Computed values

GGA-PBE predicts that RbAlSiO4 in P63, No. 173 (uniaxial [11-20] strain of +1.5%) has a calculated band gap of 4.47 eV.
GGA-PBEsol gives Cd3Hg3S5Se in P3m1 (-1% biaxial strain in the (0001) plane) a volume per atom of 25.5 Å^3/atom.
PET-OMat-S (machine-learned potential) gives Ag2Se in I4/mmm, No. 139 ((001) biaxial strain, ε = -1%) a volume per atom of 22.3 Å^3/atom. When unstrained Ag2Se (P212121) is measured, the volume is 19.86 Å³/atom (290 K, diffraction).
r²SCAN gives MgHgSeTe in Pmm2, No. 25 a reciprocal of the direction-averaged inverse hole effective mass of 0.225 m_0.
MS2 predicts that beta-NiMn (at 10 GPa) has a magnetization M of 2.30 Bohr magnetons per atom.
DFT-LDA gives Hf3Nb3C4 in P3m1, No. 156 (in the Ti3Nb3C4 lattice) a mean nearest-neighbour (NN) spacing of 2.127 Å and an average first-shell bond length around the Hf site of 2.176 Å.
GGA-PBEsol gives Pd3Cu in Cmmm, No. 65 ((001) biaxial strain, ε = -0.8%) (remark: doubtful) an energy relative to the unstrained structure of 1.903 meV/atom.
r²SCAN predicts that β-SnF2 (remark: doubtful: it includes the strain energy of another functional's geometry) has a structural energy difference relative to the P41212 form of 0.09 meV/atom.
GGA-PBEsol gives a sheet of HfS3 (biaxial strain ε∥ = +0.8%) an ionization energy of 5.93 eV.
PET-MAD-S 1.6 (machine-learned potential) gives LuGaAl2S6 in R3, No. 146 an incompressibility of 91 GPa.
PBE+D3(BJ) predicts that CrF2 in P21/c, No. 14 ((100) biaxial strain, ε = +2.4%) (remark: without LO-TO splitting) has an ω_max(Γ) of 465 cm⁻¹.
DFT-LDA predicts that Y2CoGa8 in P4/mmm, No. 123 has an average DOS within approximately ±0.4 eV of the Fermi level of 0.363 states/eV per atom.